Calculated properties

DFT (PBEsol) gives magnesium metaniobate (MgNb2O6) in No. 136 (remark: doubtful: it includes the strain energy of another functional's geometry) a ΔEf of -2.78 eV/atom. Experimentally, MgNb2O6 (Pbcn) has a formation enthalpy of -2576 kJ/mol (powder, DSC heat of reaction of MgO with Nb2O5).